| Compound | Symmetry | System | Functional | Remark | Result | experiment |
|---|---|---|---|---|---|---|
| PbCd4Te4Se | Imm2 | - | DFT-PBEsol | - | orientationally averaged effective hole mass (harmonic average) 2.616 m₀; ω_max(Γ) of the simulation cell 171.2 1/cm | - |
| AlWO₄ | P2₁/c, No. 14 | - | BEEF-vdW | - | formation energy -2.37 eV atom⁻¹ | - |
| PtMoVTi | F-43m, No. 216 | - | DFT (LDA) | - | formation energy -0.48 eV atom⁻¹ | - |
| BaNaSF | P4/nmm, No. 129 | +3.6% uniaxial strain along [001] | DFT (r2SCAN) | - | avg. transverse strain ε_T -1.001 % | - |
| SnZnCa | F-43m, No. 216 | - | DFT-PBEsol | - | average volume per atom 23.9 Å³/atom | SnZnCa (P63mc): volume = 23.86 Å³/atom (diffraction) |
| PdZrMg₂ | P4/mmm, No. 123 | - | DFT (r2SCAN) | - | product of resistivity and electron mean free path along the c direction 15.70 10⁻¹⁶ Ω m² | - |
| HfZrO₄ (HZO) | Pc, No. 7 | - | hybrid DFT (HSE06) | doubtful: it includes the strain energy of another functional's geometry | HfO₂–ZrO₂ mixing energy (Pca21 endmembers as reference) 0.347 meV/atom | - |
| B2 AlPt | Pm-3m, No. 221 | - | DFT (LDA) | without LO-TO splitting | ω_max(Γ) 227 1/cm | - |
| ZnYPS | R-3m, No. 166 | - | DFT (LDA) | doubtful: it includes the strain energy of another functional's geometry | formation energy -1.22 eV atom⁻¹ | - |
| Au4Al2Sn3BiSb2 | I-42m | on the lattice of Au4In2Sn3BiSb2 | DFT-PBEsol | - | lowest ω_opt(Γ) (< 0 if imaginary) 33.57 1/cm | - |
| Zn₅S₂SeTe₂ | R3m, No. 160 | - | PBE0 | - | calculated VBM–CBM gap 1.99 eV | - |
| D019 Mn₃Ge | - | - | DFT (r2SCAN) | without LO-TO splitting | ω_max(Γ) 275 1/cm | - |